hexagonal Li2O2 in P63/mmc / DFT (r2SCAN) / volume: 8.0 Å³/atom; vs measured: volume = 8.47 Å³/atom (diffraction)
tetragonal Ba2OTe in P4/nmm, tetragonal / r2SCAN+rVV10 / volume: 31.8 Å³/atom; vs measured: volume = 31.49 Å³/atom (200 K, diffraction)
monoclinic SrCa3Cu in P21/m, monoclinic / DFT (r2SCAN) / volume: 38.8 Å³/atom
trigonal SrBAsO5 in P31, trigonal / hybrid DFT (HSE06) / volume: 12.6 Å³/atom
tetragonal Pd5CdAs in P4/mmm, tetragonal / DFT (r2SCAN) / volume: 16.2 Å³/atom
monoclinic KLiZnO2 in C2/m, monoclinic / r2SCAN+rVV10 / volume: 12.5 Å³/atom
monoclinic PdTi2Se4 in C2/m, monoclinic / r2SCAN+rVV10 / volume: 19.7 Å³/atom
Mn5Ge in Cmmm / DFT (r2SCAN) / volume: 14.8 Å³/atom
rhombohedral LuBiTe3 in R3m, rhombohedral / rev-vdW-DF2 / volume: 33.6 Å³/atom
iridarsenite (IrAs2) / HSEsol / volume: 17.0 Å³/atom; vs measured: volume = 17.34 Å³/atom (diffraction)
rutile MgF2 in P42/mnm, tetragonal / DFT (r2SCAN) / volume: 10.8 Å³/atom; vs measured: volume = 10.87 Å³/atom (diffraction)
chalcopyrite ZnSnAs2 in I-42d / r2SCAN+rVV10 / volume: 25.0 Å³/atom; vs measured: volume = 25.04 Å³/atom (diffraction)
SrZrGeO5 in C2/c / DFT (r2SCAN) / volume: 14.2 Å³/atom
BaCuO2(O2) in P-1 / r2SCAN+U / volume: 15.0 Å³/atom
tetragonal CuIn2PS2 in I-4m2, tetragonal / DFT (r2SCAN) / volume: 22.7 Å³/atom
hexagonal Ba2Mn2Sb2O in P63/mmc, hexagonal / r2SCAN+rVV10 / volume: 27.1 Å³/atom; vs measured: volume = 27.50 Å³/atom (diffraction)
CoTi2S4 in C2/m / DFT (r2SCAN) / volume: 16.3 Å³/atom
Sr4ZrN4 in P-1 / DFT (r2SCAN) / volume: 19.8 Å³/atom
orthorhombic Ti10Ga3Sb3 in Fmm2, orthorhombic / DFT (PBEsol) / volume: 16.8 Å³/atom
tetragonal MgZnGe2As4 in I-4, tetragonal / r2SCAN+rVV10 / volume: 23.4 Å³/atom
cubic LiMgIrSn in F-43m, cubic / DFT (r2SCAN) / volume: 16.2 Å³/atom
orthorhombic Sc3CuO in Cmcm, orthorhombic / DFT (r2SCAN) / volume: 16.1 Å³/atom
orthorhombic Cs2Te in Pnma, orthorhombic / HSEsol / volume: 50.7 Å³/atom
orthorhombic LaAsTe in Pnma, orthorhombic / r2SCANh / volume: 28.8 Å³/atom; vs measured: volume = 28.05 Å³/atom (153 K, diffraction)